DFT results

rhombohedral SbBPAs [R3m] was studied in r2SCAN, where its volume equals 18.9 Å³ per atom. tetragonal Sn$_2$TiMnLa [I$\bar{4}$m2] was studied in LDA, where its density of states within about 0.2 eV of the Fermi level equals 0.827 states/eV per atom, its spin polarisation near the Fermi level equals -25.50 % and its largest spin moment on one atom equals 2.716 μB. Within HSE06+D3, MgAl2GeO6 [P-3m1] (-2.4% biaxial strain in the (0001) plane) is found to have a lattice constant a of 2.878 Å, a lattice constant c of 14.24 Å, a density of 4.014 g/cm³, a mean distance to the nearest neighbour of 1.802 Å, a shortest distance from Al to its first shell of neighbours of 1.682 Å and a longest distance from Al to its first shell of neighbours of 1.776 Å. Within HSE06+D3(BJ), triclinic C$_{22}$H$_{18}$O$_2$ [P$\bar{1}$] is found to have a computed band gap of 3.06 eV. Within optB86b-vdW+SOC, MgCu2-type Al$_2$Pu (remark: not the ground state; doubtful: the average over energy may be far from the value at the Fermi level itself, and can even change the other way) is found to have a density of states within about 0.2 eV of the Fermi level of 1.882 states/eV per atom. Within r2SCAN, rhombohedral GaAlZr$_{12}$O$_2$ [R$\bar{3}$] ((0001) in-plane biaxial strain of +1.5%) is found to have a volume of 20.1 Å³ per atom. Within HSE06+D3, monoclinic Hf$_4$Se$_5$S$_3$ [Pm] (Pm atomic arrangement with 50% mixed pairs) is found to have a computed band gap of 1.13 eV. tetragonal SnSe [I4/mmm] (constrained to the PbSe lattice) was studied in rev-vdW-DF2, where its median energy of the optical transitions equals 2.093 eV. Within LDA, trigonal Sn$_4$HfS$_4$Se$_6$ [P3m1] is found to have a volume of 23.2 Å³ per atom. VAg2 [C2/m] was studied in r2SCAN, where its formation energy equals 0.37 eV per atom. In experiments on WBi2O6 (Pca21), the volume is 13.55 Å³/atom (diffraction). Within HSE06, orthorhombic WBi$_2$O$_6$ [Aea2] is found to have a volume of 14.1 Å³ per atom. trigonal Mo$_2$STe$_3$ [P$\bar{3}$m1] (P3m1 atomic arrangement with 14% mixed pairs) was studied in rev-vdW-DF2, where its volume equals 23.4 Å³ per atom. trigonal NiCo$_8$Nb$_3$ [P3m1] (under 12 GPa pressure) was studied in PBEsol+DMFT, where its largest lasting moment of a d shell in the paramagnet equals 0.284 μB, its largest instantaneous moment of a d shell equals 1.740 μB and its mass enhancement of the quasiparticles equals 1.446. CdAlF5 [Immm] was studied in PBEsol, where its electron effective mass equals 0.54 electron masses. orthorhombic GaHg$_2$CuS$_4$ [Ama2] was studied in r2SCAN, where its energy relative to the I-4 order equals 15.36 meV/atom. Within SevenNet-0 (machine-learned potential), La2NiAuGe4 [Amm2] is found to have a bulk modulus of 88 GPa. rhombohedral Pd$_3$Co [R$\bar{3}$m] (under 10 GPa pressure) was studied in PBEsol+DMFT, where its largest lasting moment of a d shell in the paramagnet equals 1.761 μB, its largest instantaneous moment of a d shell equals 2.009 μB and its mass enhancement of the quasiparticles equals 3.078. Sc6TiV3Ag2 [I4mm] was studied in MACE-MPA-0 (machine-learned potential) (remark: not the ground state), where its lowest optical phonon at the zone centre (negative if imaginary) equals -67.80 cm⁻¹. trigonal S [P3$_2$21] was studied in TASK, where its electron effective mass equals 0.93 electron masses. As measured, unstrained Ag3PS4 (Pmn21) has an optical gap of 2.43 eV (at room temperature, by diffuse reflectance). Within PBEsol, orthorhombic Ag$_3$PS$_4$ [Pmn2$_1$] (-3.6% strain applied along the [010] axis) is found to have a computed smallest direct gap of 1.045 eV. tetragonal TiSn$_2$O$_4$ [P4$_2$/mbc] was studied in PET-OMat-S (machine-learned potential), where its volume equals 16.0 Å³ per atom. Within HSE06, rhombohedral MoVCl$_6$ [R$\bar{3}$] is found to have a volume of 22.3 Å³ per atom. RhNi3Al4 [P4/mmm] was studied in HSE06 (remark: without LO-TO splitting), where its highest zone-center phonon equals 399 cm⁻¹. Within EAM (force field), monoclinic Cu$_5$Al [P2/m] is found to have a bulk modulus of 88 GPa.